First-principles data

Crystal	Space group	System	Method	Remark	Result	experiment
Bi2U	Pnma, No. 62	-	hybrid DFT (HSE06)	-	theoretical band gap 0.00 eV	Bi2U (P4/nmm): band gap = 0 eV (a metal, no gap)
PtRu3Zr2Si2Ge	Amm2, No. 38	-	HSEsol	doubtful: the average over energy may be far from the value at the Fermi level itself, and can even change the other way	density of states within about 0.2 eV of the Fermi level 0.391 states/eV per atom	-
Nb2LiKS6	R3, No. 146	-	DFT (PBEsol)	-	elastic constant C13 8.57 GPa; elastic constant C33 28.05 GPa; elastic constant C44 4.64 GPa; Poisson's ratio (Hill average) 0.284; longitudinal speed of sound in a polycrystal 3.752 km/s; transverse speed of sound in a polycrystal 2.062 km/s	-
Mn2YbGe2	I4/mmm, No. 139	-	LDA+SOC	not the ground state; 4f moments left out	net moment 0.91 μB/atom	-
Sb2Te3	P-3m1, No. 164	+3% uniaxial strain along [1-100]	CHGNet 0.3.0+D3(BJ) (machine-learned potential)	-	energy relative to the unstrained cell 0.566 meV/atom; uniaxial stress, positive in tension 0.198 GPa	-
Zr2MnIr2NiAl2	P-4m2	-	PBEsol+DMFT	-	largest lasting moment of a d shell in the paramagnet 0.707 μB; largest instantaneous moment of a d shell 2.002 μB; mass enhancement of the quasiparticles 1.429	-
Sn2SiGeO8	Pmma, No. 51	-	DFT (r2SCAN)	-	mean electron mass 0.26 m_e	-
SnMg4Te4Se	Cm, No. 8	-	DFT (PBEsol)	-	theoretical smallest direct gap 1.444 eV	-